DFT results

Compound  Space group  System  Method  Remark  Magnetic moment [μ_B/atom]  lab value
cobalt cadmium nitride (Co₃CdN)  No. 221  -  GGA-PBEsol  -  0.61  -
Mn-Co-Ni-Al compound MnCoNiAl  No. 99  strained +1.5% in shear between [110] and [001]  GGA-PBE  -  1.14  unstrained MnCoNiAl (alloy, Pm-3m): saturation moment per atom 1.225 μB (magnetometry)
hexagonal FeNiGe  -  +2.4% isotropic strain within the (112̄0) plane  TPSS  -  0.80  -
La2 Mo1 N2 O2  No. 187  at 5 GPa  GGA-PBEsol  -  0.14  -
copper iron carbide (CuFe₇C₂)  No. 123  -1.5% isotropic strain within the (001) plane  DFT-LDA  -  1.29  -
lead lanthanum iron oxide (PbLaFe₂O₆)  No. 155  -  PBEsol+U  -  0.90  -
barium calcium ruthenium oxide (BaCaRu₂O₆)  No. 121  -  GGA-PBEsol  -  0.34  -
SrCaFe2Bi4  P4mm  -  GGA-PBE  not the ground state  0.70  -
S2 Se2 V1 W1  No. 187  cell parameters taken from TaWS₂Se₂  DFT-LDA  -  0.08  -
iron selenide (FeSe₂)  No. 194  -  PBE+D3(BJ)  -  0.61  -
gadolinium cobalt tin germanide (GdCo₄Sn₄Ge₂)  No. 42  -  PBE+U  -  0.00  -
CoRhAs  P-62m  -  r²SCAN  -  0.48  -
Co-Cu compound CoCu₃  No. 166  -1.5% isotropic strain within the (112̄0) plane  GGA-PBEsol  -  0.37  -
Fe1 P2 S6 V1  No. 5  (001)-plane biaxial strain: +2%, cell clamped out of plane  DFT-LDA  -  0.10  -
B20 MnSi  -  -1.6% isotropic strain within the (001) plane  GGA-PBE  -  0.46  unstrained MnSi (P213): saturation moment per atom 0.2 μB (below Curie temperature)
ZnFeSe2  P-4m2  +1% uniaxial strain along [001]  rev-vdW-DF2  -  0.00  -
H12CuSnN2O6  P-1  -  rev-vdW-DF2  -  0.05  -
Bi1 Fe2 P1  No. 187  at 5 GPa  GGA-PBE  doubtful  0.47  -
lithium cobalt iron fluoride (Li₂CoFeF₇)  No. 74  -  r²SCAN  -  0.18  -
rock-salt CoO  -  -  MS2  not the ground state  1.33  -
lanthanum manganese silicide (LaMnSi₂)  No. 63  (010)-plane biaxial strain: +2%, cell clamped out of plane  GGA-PBE  -  0.48  LaMnSi2 (Cmcm): net moment 0.45 μB/atom (extrapolated to infinite field, at 4.2 K, by magnetic measurements, on a polycrystal)
Cu2 Fe1 Ge1 Se4  No. 121  cell parameters taken from Cu₂FeSnSe₄  r²SCAN  -  0.00  -
BeFeNi2  P4/mmm  -  GGA-PBE  -  0.79  -
iron aluminum boride (FeAl₂B₆)  No. 12  -  GGA-PBE  -  0.22  -